With PBEsol, we obtain for monoclinic Co1 Cu1 Ni1 in C2, #5 (under biaxial strain of -4.5% in the (010) plane, other dimensions fixed) a magnetic moment per atom of 0.68 μB per atom.
With PBE, we obtain for orthorhombic Bi1 Cr9 Ga2 in Pmmm, #47 a magnetic moment per atom of 0.00 μB per atom.
With PW91, we obtain for monoclinic Mn1 Nb1 O2 S2 in Pm, #6 (P = 8 GPa) a magnetic moment per atom of 0.63 μB per atom.
Calculations on NaLiVO2 in Cm (+1.5% uniaxial strain along [010], other dimensions held) with PBE yield a magnetic moment per atom of 0.00 μB per atom.
Calculations on tetragonal As1 Co2 in P4/nmm, #129 with r2SCAN yield a magnetic moment per atom of 0.45 μB per atom.
With PBE+U, we obtain for a two-dimensional structure of Br6 Cd1 Ni2 (in-plane uniaxial ε = +2%, ⊥ shortest lattice translation) a magnetic moment per atom of 0.44 μB per atom.
With r2SCAN, we obtain for Ca3VRuO7 in I4mm a magnetic moment per atom of 0.00 μB per atom.
With rSCAN, we obtain for calcite-type VBO3 (alternating spin-up and spin-down (0001) planes) a magnetic moment per atom of 0.00 μB per atom. As measured, VBO3 (R-3c) has a net moment of 0.362 μB/atom (from static magnetisation).
Calculations on cubic ordered Ca0.5Sr0.5RuO3 in Fm-3m, #225 with LAK yield a magnetic moment per atom of 0.41 μB per atom.
With r2SCAN, we obtain for CsCl-type CoTi a magnetic moment per atom of 0.43 μB per atom.
With PBE+U, we obtain for Na2Li2V5O12 in P-3 a magnetic moment per atom of 0.24 μB per atom.
With r2SCAN, we obtain for monoclinic Mn1 Ni1 O6 Sr3 in C2/c, #15 a magnetic moment per atom of 0.45 μB per atom.
Calculations on rhombohedral O6 Ru1 Ti1 V2 in R3, #146 with PBEsol yield a magnetic moment per atom of 0.40 μB per atom.
Calculations on monoclinic Cr1 F5 K1 Rb1 in C2/m, #12 with r2SCAN yield a magnetic moment per atom of 0.00 μB per atom.
With BLYP, we obtain for rhombohedral Mn2 O1 Se1 in R-3m, #166 a magnetic moment per atom of 0.00 μB per atom.
Calculations on rhombohedral BiFeO3 in R3c, #161 (-3% isotropic strain within the (10-10) plane) with MS2 (remark: not the ground state) yield a magnetic moment per atom of 0.20 μB per atom. In the lab, BiFeO3 (perovskite) shows a saturation moment per atom of 0.01 μB (in a saturating field, 5 K, weak ferromagnetism of canted antiferromagnet, epitaxial film, SQUID magnetometry).